DFT results

With r2SCAN meta-GGA, we obtain for tetragonal Al1 Ge2 La1 Ti1 (No. 119) a directionally averaged bare plasma frequency of 2.034 eV, a ħω_p,ab of 1.891 eV, an intraband plasma frequency ω$_p$ (E ∥ c) of 2.294 eV, a mean ρ$_0$ × λ over crystal directions of 35.94 10⁻¹⁶ Ω m², an ab-plane ρ × λ of 39.24 10⁻¹⁶ Ω m² and an out-of-plane (c-axis) ρλ product of 30.76 10⁻¹⁶ Ω m². Calculations on rhombohedral Br6 Li2 Rb1 Sb1 (No. 148) with PET-MAD-S 1.6 (machine-learned potential) yield a G$_{Hill}$ of 6.57 GPa, a modulus of elasticity (Hill average) of 16.98 GPa, an elastic stiffness c11 of 28.73 GPa, an elastic stiffness c12 of 9.67 GPa, an elastic stiffness c13 of 7.28 GPa and an elastic stiffness c33 of 19.15 GPa. With MACE-MPA-0 (machine-learned potential), we obtain for monoclinic O12 Se1 Te3 (No. 3) a G$_{Hill}$ of 37.62 GPa, a modulus of elasticity (Hill average) of 96.58 GPa, a maximum zone-centre phonon frequency ω$_{max}$ of the modelled cell of 694.1 1/cm, a formation energy referenced to the Pnna phases of TeO$_3$ and SeO$_3$ of 4.515 meV per atom, a ν$_{VRH}$ of 0.284 and a longitudinal wave speed c$_L$ in a polycrystal of 4.901 km/s. With r2SCAN meta-GGA, we obtain for tetragonal Cu4 Ni1 Rh2 (No. 139) (lattice parameters set to Rh$_2$NiZn$_4$ values) a N(E) within ~0.2 eV of E$_F$ of 0.932 states/eV per atom, a spin polarisation in the vicinity of the Fermi level of -42.84 % and a maximum local spin moment of 0.807 μB. Calculations on AgInGeS4 (I-4) with r2SCAN meta-GGA yield a static dielectric constant κ of 9. With DFT (PBEsol), we obtain for trigonal As4 Ba3 Cd2 Hg2 (No. 164) a wavenumber of the lowest-lying optical phonon at the Brillouin zone centre (negative if imaginary) of 32.78 1/cm. Calculations on orthorhombic As1 In5 N1 P3 (No. 44) ([100] axis strained uniaxially by -2%) with GFN1-xTB (tight binding) yield an energy relative to the unstrained structure of 2.158 meV per atom and a stress along the uniaxial loading direction (positive for tension) of -1.413 GPa. Calculations on ScZnGaAl (Pmmm) with r2SCAN meta-GGA yield a wavenumber of the lowest-lying optical phonon at the Brillouin zone centre (negative if imaginary) of 124.3 1/cm. With r2SCAN meta-GGA, we obtain for cubic ordered Cd$_{0.75}$Zn$_{0.25}$O (No. 215) a wavenumber of the lowest-lying optical phonon at the Brillouin zone centre (negative if imaginary) of 75.02 1/cm, an orientation-averaged phonon thermal conductivity at 300 K of 10.36 W/mK and an average lattice thermal conductivity of the isotopically pure crystal at 300 K of 10.72 W/mK. With DFT (PBEsol), we obtain for phi-AgIn$_2$ an out-of-plane (c-axis) ρλ product of 10.18 10⁻¹⁶ Ω m². With optB88-vdW, we obtain for trigonal Ba1 H1 Mg1 Sb1 (No. 156) a formation energy of -0.9 eV per atom. Calculations on rhombohedral Bi1 Li1 Mg1 (No. 166) with AM05 (remark: doubtful: it includes the strain energy of another functional's geometry) yield a formation energy of -0.4 eV per atom. In the lab, unstrained Sb (rhombohedral beta-antimony, R-3m) shows a highest zone-centre phonon of 150.1 cm⁻¹ (Raman microscopy). With r2SCAN meta-GGA, we obtain for gray antimony (Sb) (+0.5% equibiaxial strain in (11$\bar{2}$0)) (remark: without LO-TO splitting) an ω$_{max}$(Γ) of 159 1/cm. With r2SCAN+D3(BJ)-ATM, we obtain for SrCaO4 (C2) a formation energy of -2.2 eV per atom. With Hartree-Fock+SOC, we obtain for chalcopyrite MgGeAs$_2$ (under 1.5 GPa) (remark: without LO-TO splitting) an ω$_{max}$(Γ) of 315 1/cm. With GFN1-xTB (tight binding), we obtain for GaAl3As3Sb (P3m1) (-1.2% biaxial strain in the (0001) plane) a wavenumber of the lowest-lying optical phonon at the Brillouin zone centre (negative if imaginary) of -29.58 1/cm.